SG4 gives Ta substituting for Rh in CsCl-type RhIn (Pm-3m) (1 in 16) a density of states within about 0.4 eV of the Fermi energy of 0.535 states/eV per atom.
DFT-HSE06 gives a neutral Cs vacancy in CsInBr3 (R-3) (30-atom cell) a theoretical widest DOS gap near the Fermi level EF of 0.631 eV and a theoretical electronic gap between occupied and empty levels of 0.000 eV.
r²SCAN+rVV10 gives stishovite (silicon dioxide) (P4₂/mnm) an orientationally averaged effective hole mass (harmonic average) of 1.234 m_0.
DFT-HSE06 predicts that a neutral As-on-In antisite (site 2 of 2) in In2Al2PAs3 (P3m1) (32-atom cell) has a theoretical widest DOS gap near the Fermi level EF of 0.674 eV and a theoretical electronic gap between occupied and empty levels of 0.674 eV.
DFT-HSE06 gives ruthenium-site platinum (next to 1 In, 7 Nb and 6 Ru) in Nb₃Ru₄In (R3̄m) (substitution level 1/16) a density of states within about 0.4 eV of the Fermi energy of 0.450 states/eV per atom.
DFT-HSE06 predicts that bismuth-site strontium in bismuth oxytelluride (I4/mmm) (substitution level 1/10) has a theoretical widest DOS gap near the Fermi level EF of 0.614 eV and a theoretical electronic gap between occupied and empty levels of 0.000 eV.
DFT-HSE06 gives Al substituting for Ga in Ga2Te5 (I4/m) (1 in 16) a theoretical widest DOS gap near the Fermi level EF of 1.669 eV and a theoretical electronic gap between occupied and empty levels of 1.669 eV. As measured, Ga2Te5 (I4/m) has a smallest direct gap of 1.36 eV (film, optical absorption corrected for scattering).
DFT-PBEsol predicts that Br substituting for Se (site 1 of 3) in La8As3Se5 (R-3m) (1 in 10) has a density of states within about 0.4 eV of the Fermi energy of 0.498 states/eV per atom.
DFT-PBEsol predicts that Fe₇Co (P6̄m2) has a V/N of 9.8 Å³ per atom.
r²SCAN+D3(BJ) gives a nanosheet of Pt₄S₃Se₅ (Pm) (1 layer thick) a cleaving energy of 0.43 J/m^2.
DFT-HSE06 predicts that a (112̄0)-oriented TaNbC surface (P3m1) (6.2 Å thin film) has a density of states within about 0.2 eV of the Fermi energy of 0.503 states/eV per atom.
DFT-PBEsol predicts that a (100)-oriented Rh₂Pt surface (I4/mmm) (4.1 Å thin film) has a WF of 4.84 eV.